DFT results

When HfZrCo2Cu2Zn2 (No. 115) is calculated with SevenNet-l3i5 (machine-learned potential), the average volume per atom is 14.3 Å^3/atom.
We ran rVV10 on C2H8CdI2N4O2 (No. 14) and found that its average volume per atom is 13.6 Å^3/atom.
We ran PET-OMat-S (machine-learned potential) on Pd7AuAl8 (No. 8) and found that its average volume per atom is 15.9 Å^3/atom.
Measurements on unstrained ZrS (P4/nmm) find a volume of 19.88 Å³/atom (diffraction). When ZrS (No. 129) (+2% [100] uniaxial strain) is calculated with r2SCAN meta-GGA, the average volume per atom is 18.1 Å^3/atom.